We ran r²SCANh on AgKO in I4/mmm, #139 and found that its calculated energy gap is 2.69 eV.
When Cu2Sr2O5 in P4/mmm, #123 is calculated with DFT-PBEsol, the formation energy per atom is -1.60 eV atom⁻¹.
When Fe2AcTbO6 in Pmc2_1, #26 is calculated with r²SCAN+U, the formation energy per atom is -2.84 eV atom⁻¹.
When Y2CdSeS3 in R-3m (gap: HSE06, wavelength: 589, thickness: 500) is calculated with an independent-particle absorption spectrum (r²SCAN+D4, shifted to HSE06's gap), the calculated offset of the absorption edge above E_g is 0.35 eV, the spread of the absorption onset energy E_onset between polarisations is 0.98 eV, the α(589 nm) is 0.90 per μm and the photovoltaic efficiency limit for an absorber thickness of 500 nm is 15.2 %.
When thallium hexafluorophosphate in R-3m, #166 is calculated with DFT-r2SCAN, the calculated energy gap is 6.60 eV.
When Ru4ThSb12 in Im-3, #204 is calculated with DFT-r2SCAN, the V/N is 23.8 Å³/atom.
We ran DFT-PBE on TcZr4 in I4/m, #87 and found that its ρ_calc is 7.30 g/cm^3, its decomposition energy (negative if stable) is -44 meV per atom, its cohesive energy is 6.53 eV atom⁻¹ and its electronic density of states at the Fermi level N(E_F) is 1.04 per eV per atom.
We ran DFT-PBE on InPd2 in Pnma, #62 and found that its formation energy per atom is -0.51 eV atom⁻¹. In the lab, it shows a formation enthalpy of -181.2 kJ/mol, or -0.6261 eV/atom (powder, 320 K, liquid-tin solution calorimetry).
When ZnTl2SiSe4 in I-42m, #121 is calculated with HSEsol, the V/N is 25.1 Å³/atom.
When Ba3Mn2O8 in R-3m is calculated with DFT-r2SCAN, the exothermicity of the CO2 uptake reaction is 1.29 eV per molecule and the relative mass taken up as CO2 in the first step is 6.8 %.
When Sb2O3 in C2/m (temperature: 300) is calculated with Boltzmann equation in PET-MAD, on a structure that the potential relaxed and DFT didn't, the Tr(κ_L)/3 at 300 K (BTE, ML interatomic potential) is 4.26 W m⁻¹ K⁻¹, the κ_L along the highest-κ_L direction (BTE, MLIP, 300 K) is 10.09 W m⁻¹ K⁻¹, the smallest eigenvalue of κ_lat (ML potential, phonon BTE, T = 300 K) is 1.01 W m⁻¹ K⁻¹, the MLIP-based Boltzmann-transport lattice thermal conductivity anisotropy (highest/lowest direction) at 300 K is 10.02, the MLIP-BTE average κ_lat at 300 K with no isotope scattering is 4.27 W m⁻¹ K⁻¹ and the mean relative phonon linewidth at 300 K (BTE, machine-learning potential) is 3.9 %.
When CrBa3S5 in P6_3/mcm, #193 is calculated with DFT-PBE, the calculated energy gap is 0.00 eV.